Simulation summary

Formula  Symmetry  Case  Functional  Remark  Result  experimental value
zinc-blende GaAs  F-43m  Sb substituting for Ga, 1 in 16  DSH  -  theoretical width of the largest electronic gap close to E_F 0.549 eV; theoretical highest occupied to lowest unoccupied eigenvalue gap 0.265 eV  undoped GaAs (sphalerite, F-43m): band gap = 1.42 eV (298 K)
triclinic ordered CuIn0.5Al0.5S0.5Se1.5  P1  point defect P_S, on 1 of 4 sublattice sites  HSE  -  theoretical width of the largest electronic gap close to E_F 1.298 eV; theoretical highest occupied to lowest unoccupied eigenvalue gap 0.000 eV  -
Rb2MgCdF6  Fm-3m  -  DD-PBE0  -  theoretical width of the largest electronic gap close to E_F 10.46 eV; theoretical highest occupied to lowest unoccupied eigenvalue gap 10.46 eV  -
rhombohedral GeBi2Te4  R-3m  point defect Y_Bi, Y doping level: 12.5%  HSE  -  theoretical width of the largest electronic gap close to E_F 1.272 eV; theoretical highest occupied to lowest unoccupied eigenvalue gap 1.272 eV  undoped GeBi2Te4 (R-3m): optical gap = 0.23 eV (298 K)
monoclinic ordered W0.2Mo0.8Se2  Cm  point defect Br_Se (site 2 of 10), on 1 of 20 sublattice sites  r²SCAN+rVV10  -  theoretical width of the largest electronic gap close to E_F 0.912 eV; theoretical highest occupied to lowest unoccupied eigenvalue gap 0.000 eV  undoped W0.2Mo0.8Se2 (alloy, P63/mmc): smallest direct gap = 1.55 eV (single crystal, 300 K, A exciton transition energy, exciton binding not added, piezoreflectance)
monoclinic NaCuMnSe2  Cm  point defect V_Mn×, 30-atom supercell  HSE  -  theoretical width of the largest electronic gap close to E_F 1.800 eV; theoretical highest occupied to lowest unoccupied eigenvalue gap 0.000 eV; total spin moment per cell 5 Bohr magnetons; max. atomic spin moment m_s 4.327 Bohr magnetons  -
monoclinic TlCuPSe3  P21/c  -  HSE  doubtful: it relaxed to a cell whose proportions differ from the given one's by over 8%  theoretical width of the largest electronic gap close to E_F 2.991 eV; theoretical highest occupied to lowest unoccupied eigenvalue gap 2.991 eV  -
rhombohedral ordered In0.25Ga0.75Se0.75S0.25  R3m  point defect V_Ga× (next to 1 In and 3 Se), 32-atom supercell  mBEEF  -  theoretical width of the largest electronic gap close to E_F 0.815 eV; theoretical highest occupied to lowest unoccupied eigenvalue gap 0.000 eV  -
orthorhombic CsHg2GaTe4  I222  point defect P_Te, on 1 of 16 sublattice sites  GGA-PBEsol  doubtful  theoretical width of the largest electronic gap close to E_F 0.663 eV  -
ilmenite-type MgGeO3  R-3  -  optB86b-vdW  -  theoretical width of the largest electronic gap close to E_F 4.241 eV; theoretical highest occupied to lowest unoccupied eigenvalue gap 4.241 eV  MgGeO3 (Pbca): optical gap = 5.68 eV (polycrystal, 295 K, diffuse reflectance)
rhombohedral LuAlB2O6  R-3  point defect Cl_O, on 1 of 24 sublattice sites  PBE0-1/3  doubtful  theoretical width of the largest electronic gap close to E_F 4.189 eV  -
BaMnS2O8  R-3  -  HSE  -  theoretical width of the largest electronic gap close to E_F 6.308 eV; theoretical highest occupied to lowest unoccupied eigenvalue gap 6.308 eV; max. atomic spin moment m_s 4.514 Bohr magnetons  -
Sr2SnO4  P42/ncm  Ta substituting for Sn, 1 in 4  TASK  -  theoretical width of the largest electronic gap close to E_F 4.336 eV; theoretical highest occupied to lowest unoccupied eigenvalue gap 0.000 eV  undoped Sr2SnO4 (Cmce): optical gap = 4.6 eV (roughly, at an unstated temperature, by optical absorption)
monoclinic ordered Ga0.2Al0.8N  Cm  point defect N_Al× (site 1 of 4), 50-atom supercell  r²SCAN50  -  theoretical width of the largest electronic gap close to E_F 4.348 eV; theoretical highest occupied to lowest unoccupied eigenvalue gap 4.348 eV; total spin moment per cell 2 Bohr magnetons; max. atomic spin moment m_s 0.811 Bohr magnetons  -
tetragonal MgC2  P42/mnm  -  HSE  -  theoretical width of the largest electronic gap close to E_F 3.792 eV; theoretical highest occupied to lowest unoccupied eigenvalue gap 3.792 eV  -
chalcopyrite ZnSnP2  I-42d  -  N12  -  theoretical width of the largest electronic gap close to E_F 1.049 eV; theoretical highest occupied to lowest unoccupied eigenvalue gap 1.049 eV  band gap = 1.66 eV
trigonal ordered Mg0.25Zn0.75S0.625Se0.375  P3m1  point defect Ga_Zn (site 3 of 6), on 1 of 18 sublattice sites  DD-r²SCANH  -  theoretical width of the largest electronic gap close to E_F 1.889 eV; theoretical highest occupied to lowest unoccupied eigenvalue gap 0.000 eV  -
cubic LiBr  F-43m  point defect Te_Br, on 1 of 27 sublattice sites  GGA-PBEsol  -  theoretical width of the largest electronic gap close to E_F 3.342 eV; theoretical highest occupied to lowest unoccupied eigenvalue gap 0.000 eV  undoped LiBr (NaCl structure, Fm-3m): band gap = 7.6 eV
trigonal SrPb2Te3  P-3m1  -  evGW0@PBEsol  -  theoretical width of the largest electronic gap close to E_F 1.661 eV; theoretical highest occupied to lowest unoccupied eigenvalue gap 1.661 eV  -
orthorhombic AgInPtO4  Imma  -  SCAN+rVV10  -  theoretical width of the largest electronic gap close to E_F 0.828 eV; theoretical highest occupied to lowest unoccupied eigenvalue gap 0.828 eV  -
triclinic Sc11Ti2Cu13O26  P1  distant dopant pair  HSE  doubtful  theoretical width of the largest electronic gap close to E_F 2.306 eV  -
Sc2GaAlN4  P2/m  Pb substituting for Al, 1 in 4  HSE  -  theoretical width of the largest electronic gap close to E_F 2.432 eV; theoretical highest occupied to lowest unoccupied eigenvalue gap 0.000 eV  -
trigonal ordered Cd0.125Zn0.875S0.75Se0.25  P3m1  point defect V_Zn× (site 4 of 7), 48-atom supercell  DD-r²SCANH  -  theoretical width of the largest electronic gap close to E_F 2.077 eV; theoretical highest occupied to lowest unoccupied eigenvalue gap 0.000 eV  -
CsLaPbF6  P3  -  HSEsol  -  theoretical width of the largest electronic gap close to E_F 6.534 eV; theoretical highest occupied to lowest unoccupied eigenvalue gap 6.534 eV  -